Computed values

We ran HSE06 on CuAl2PTe2 (I-4m2, no. 119) and found that its theoretical band gap is 1.58 eV.
When YTi2Co2 (I4/mmm, no. 139) is calculated with MACE-MPA-0 (machine-learned potential), the volume is 17.2 Å³ per atom.
We ran MGGAC on PuIr3B2 (P6/mmm, no. 191) (+2.4% isotropic strain within the (0001) plane) and found that its theoretical band gap is 0.00 eV.
When SnCd6Se5Te2 (R3m) is calculated with PET-MAD-S 1.6 (machine-learned potential) (remark: without LO-TO splitting), the highest zone-center phonon is 182 cm⁻¹.
When MoAs2 (C2/m) (+2% biaxial strain in the (010) plane, other dimensions held) is calculated with HSE06, the density of states within about 0.2 eV of the Fermi level is 0.199 states/eV per atom.
We ran PBEsol on MnFeCoNi (Pmmm) and found that its formation energy is 0.02 eV per atom.
We ran CAM-B3LYP on orthorhombic perovskite CaZrO3 (uniaxial strain ε = +1.6% along [010]) and found that its onset of strong absorption (10 per μm) is 9.104 eV, its reflectance at 589 nm is 8.234 %, its refractive index at 589 nm is 1.805, its extinction coefficient at 589 nm is 0.000, its refractive index at 193 nm is 1.981 and its extinction coefficient at 193 nm is 0.000. Experiment gives unstrained CaZrO3 (orthorhombic perovskite, Pnma) a refractive index of 2.06 (at 589 nm, greatest principal value).
When C7H5Br2NO2 (P-1, no. 2) is calculated with r²SCAN+rVV10, the volume is 11.8 Å³ per atom. As measured, it has a volume of 12.35 Å³/atom (293 K, diffraction).
When Pm2O3 (P-3m1, no. 164) is calculated with HSE06+BSE, the refractive index at 589 nm with excitons is 2.263.
We ran r2SCAN on marcasite-type RhN2 (uniaxial strain ε = +1.6% along [010]) and found that its lattice constant a is 4.005 Å, its lattice constant b is 4.946 Å, its lattice constant c is 2.818 Å, its density is 7.791 g/cm³, its mean distance to the nearest neighbour is 1.571 Å and its shortest distance from N to its first shell of neighbours is 1.304 Å. Experimentally, RhN2 (Pnnm) has a = 3.982, b = 4.858, c = 2.834 Å (on the paper's own axes).
We ran HSE06 on Ti2Sn (P63/mmc, no. 194) (-2.4% isotropic strain within the (10-10) plane) and found that its volume is 17.3 Å³ per atom. Measurements on unstrained Ti2Sn (P63/mmc) find a volume of 17.81 Å³/atom (diffraction).
When MgCdSe2 (P-4m2, no. 115) is calculated with r2SCAN, the hole mass (harmonic mean over directions) is 0.445 m_e, the shear modulus (Hill average) is 16.45 GPa, the Young's modulus (Hill average) is 44.56 GPa, the elastic constant C11 is 78.58 GPa and the elastic constant C12 is 30.58 GPa.
We ran PBEsol on YAuSi (P63/mmc, no. 194) and found that its lowest optical phonon at the zone centre (negative if imaginary) is -61.45 cm⁻¹.
When KNiGaF6 (P312, no. 149) (uud spin arrangement) is calculated with LDA (VWN), the theoretical band gap is 1.37 eV.
We ran HSE06 on ZrTi2Nb6 (C2/m, no. 12) and found that its density of states within about 0.2 eV of the Fermi level is 1.083 states/eV per atom.
When VNbCo6 (P-6m2) is calculated with PBEsol, the density of states within about 0.2 eV of the Fermi level is 0.874 states/eV per atom.